Simulation summary

Task: estimate the TPSS result for Rh3Co (Pm-3m).
Answer: formation energy 0.05 eV/atom

Q: What does PET-OMat-S (machine-learned potential) give for Pb3Si2C3 (Fmm2)?
A: The lowest optical phonon at the zone centre (negative if imaginary) is -146.0 cm⁻¹.

Q: What does DFT-LDA give for B4N2PAs (P3m1) (P = 12 GPa)?
A: The volume is 8.5 Å³/atom.

Q: What does DFT (PBEsol) give for Mg2GeO4 (Fd-3m) (remark: without LO-TO splitting)?
A: The highest zone-center phonon is 743 cm-1.
Experiment gives it a highest zone-centre phonon of 777 cm⁻¹ (powder, Raman).

Task: estimate the DFT (PBEsol) result for Ba3MgO (Pm-3m) (remark: doubtful).
Answer: mean linear thermal expansion coefficient at 300 K 24.65 10⁻⁶/K

Task: estimate the PET-OMat-S (machine-learned potential) result for SrSc2ZrO6 (P-3m1).
Answer: bulk modulus 138 GPa

Task: estimate the WC+SOC result for MgLu3C (Pm-3m).
Answer: calculated band gap 0.00 eV

Task: estimate the r2SCAN meta-GGA result for InGa2 (Fd-3m).
Answer: density of states within about 0.2 eV of the Fermi level 0.415 states/eV per atom

Q: What does MACE-MPA-0 (machine-learned potential) give for In3Al2N2As3 (R3m)?
A: The shear modulus (Hill average) is 27.54 GPa, the Young's modulus (Hill average) is 73.70 GPa, the elastic constant C11 is 117.9 GPa, the elastic constant C12 is 54.60 GPa, the elastic constant C13 is 50.43 GPa and the elastic constant C33 is 135.9 GPa.

Q: What does GFN1-xTB (tight binding) give for h-BN (P63/mmc) (+1.5% shear strain between [1-100] and [0001])?
A: The lowest optical phonon at the zone centre (negative if imaginary) is 11.35 cm⁻¹.

Q: What does HSE06 hybrid DFT give for Mg2CoZn2In (C2/m)?
A: The volume is 16.9 Å³/atom.

Task: estimate the HSE06 hybrid DFT result for B3GaSb4 (P3m1).
Answer: density of states within about 0.2 eV of the Fermi level 0.076 states/eV per atom

Task: estimate the r2SCAN meta-GGA result for scandium(III) telluride (R-3c).
Answer: hole mass (harmonic mean over directions) 0.187 m_e

Q: What does HSE06 hybrid DFT give for RuAgBi2O6 (R3) (remark: doubtful)?
A: The volume is 14.3 Å³/atom.

Q: What does SevenNet-l3i5 (machine-learned potential) give for BaPdGa (P-6m2)?
A: The elastic constant C44 is 13.03 GPa, the Poisson's ratio (Hill average) is 0.398, the longitudinal speed of sound in a polycrystal is 3.034 km/s, the transverse speed of sound in a polycrystal is 1.248 km/s and the elastic Debye temperature is 138.1 K.

Task: estimate the DFT (PBEsol) result for LuScHf2Ge8 (Cm).
Answer: density of states within about 0.4 eV of the Fermi level 0.292 states/eV per atom, shear modulus (Hill average) 73.02 GPa, Young's modulus (Hill average) 177.1 GPa, highest zone-centre vibration of the computed cell 264.3 cm⁻¹, energy of mixing from ScHfGe4 and LuHfGe4 in the Amm2 structure 2.710 meV/atom and Poisson's ratio (Hill average) 0.213

Task: estimate the DFT (PBEsol) result for CsKLi2S2 (P4mm) (at the lattice parameters of CsKLi2Se2).
Answer: calculated band gap 2.35 eV

Q: What does r2SCAN+D3(BJ) give for RaSrMgMoO6 (F-43m)?
A: The calculated smallest direct gap is 2.545 eV.

Task: estimate the PET-OMat-S+D3(BJ) (machine-learned potential) result for Cu2GeCl6 (R-3) (remark: without LO-TO splitting).
Answer: highest zone-center phonon 292 cm-1

Task: estimate the r2SCAN meta-GGA result for ZrV2C2 (Immm) (on the lattice of TiV2C2).
Answer: density of states within about 0.2 eV of the Fermi level 0.363 states/eV per atom

Task: estimate the r2SCAN meta-GGA result for Ta3AlC2 (P63/mmc) (+1% axial strain in the [1-100] direction) (remark: without LO-TO splitting).
Answer: highest zone-center phonon 695 cm-1

Q: What does DFT (PBEsol) give for TaVN2 (Cmc21)?
A: The formation energy is -1.33 eV/atom.

Task: estimate the mBEEF result for YScCSe (P63mc).
Answer: calculated band gap 0.23 eV

Q: What does vdW-DF-cx give for IrAu3 (Pm-3m)?
A: The formation energy is 0.38 eV/atom.

Q: What does HSE06 hybrid DFT give for Hf2TiS3Se3 (R3) (remark: doubtful: it includes the strain energy of another functional's geometry)?
A: The formation energy is -1.54 eV/atom.

Q: What does HISS give for MnAlSn (I4mm)?
A: The volume is 14.7 Å³/atom.

Q: What does HSE06 hybrid DFT give for YAgOSe (P4/nmm) (on the lattice of LaAgOSe)?
A: The calculated band gap is 1.67 eV.

Q: What does rev-vdW-DF2 give for PdAgO2 (Pmmm) (+2% biaxial strain in the (001) plane)?
A: The volume is 14.0 Å³/atom.

Task: estimate the PET-OMat-S (machine-learned potential) result for Mg3La3Cu2AuZn3 (Imm2).
Answer: volume 21.8 Å³/atom

Task: estimate the HSE06 hybrid DFT result for barium metavanadate (Pbam).
Answer: density 4.657 g/cm³, mean distance to the nearest neighbour 1.805 Å, lattice constant a 6.702 Å, lattice constant b 10.52 Å, lattice constant c 3.391 Å and mean distance from the V site to its 6 nearest neighbours 2.055 Å

Q: What does HSE06 hybrid DFT give for Zn4S2SeTe (P4mm)?
A: The density of states within about 0.2 eV of the Fermi level is 0.088 states/eV per atom.

Q: What does HSE06 hybrid DFT give for Ca6Si2O (Fm-3m)?
A: The calculated band gap is 0.76 eV.